Computed values

Task: estimate the rSCAN result for rock-salt InN (space group Fm-3m) (+1.6% uniaxial strain along [001]).
Answer: computed energy band gap 0.35 eV
Measurements on unstrained InN (P63mc) find a band gap of 0.7 eV (photoluminescence).

Task: estimate the HSE06 result for TiSn₃S₇Se (space group P3m1) (uniaxial strain ∥ [11-20]: -4.5%).
Answer: computed energy band gap 0.33 eV

Q: What does PW91 give for a nanosheet of GaTe?
A: The computed energy band gap is 1.41 eV.

Task: estimate the SCAN result for Ti₂MoIr (space group Fm-3m).
Answer: computed energy band gap 0.00 eV

Task: estimate the PBE result for wurtzite InAs (space group P63mc) (-4.5% biaxial strain in the (0001) plane, other dimensions held).
Answer: computed energy band gap 0.00 eV
As measured, InAs (wurtzite, P63mc) has a band gap of 0.44 eV (nanostructure, 300 K, polarized photocurrent spectroscopy).

Q: What does HSE06 give for ScGe₂SbTe₅ (space group P3m1) (biaxial ε∥ = -2%, (0001) plane)?
A: The computed energy band gap is 0.65 eV.

Task: estimate the GW (G₀W₀@PBE) result for BaO (space group P4/nmm).
Answer: computed energy band gap 3.90 eV
Experimentally, BaO (Fm-3m) has a band gap of 4.2 eV (single crystal).

Task: estimate the PBEsol result for D019 Fe₃Sn.
Answer: computed energy band gap 0.00 eV

Task: estimate the rev-vdW-DF2 result for bcc Na.
Answer: computed energy band gap 0.00 eV
When Na (Im-3m) is measured, the band gap is 0 eV (bcc, a metal, no gap).

Q: What does HSE06@PBE give for WS₂ (space group P6₃/mmc) (biaxial ε∥ = +2.4%, (0001) plane)?
A: The computed energy band gap is 1.30 eV.
When unstrained WS2 (P63/mmc) is measured, the band gap is 1.4 eV (bulk, indirect).

Task: estimate the PW91 result for Cs₄BiTaCl₁₂ (space group R-3m) (biaxial ε∥ = -0.5%, (0001) plane).
Answer: computed energy band gap 1.09 eV

Q: What does HSE06+D3(BJ) give for Cd₄Hg₂SSe₅ (space group P3m1) ((11-20) biaxial strain, ε∥ = +1.6%, ε⊥ = 0)?
A: The computed energy band gap is 0.56 eV.

Q: What does WC give for BaNiO3-type BaZrSe₃ (at 1 GPa)?
A: The computed energy band gap is 0.00 eV.

Task: estimate the PBEsol result for TlNdTe₂ (space group R-3m).
Answer: computed energy band gap 0.00 eV

Q: What does r²SCAN+rVV10 give for HfSSe (space group P21/m) (+0.8% uniaxial strain along [001])?
A: The computed energy band gap is 1.06 eV.

Task: estimate the SCAN result for TiCuAl₂ (space group R3m).
Answer: computed energy band gap 0.00 eV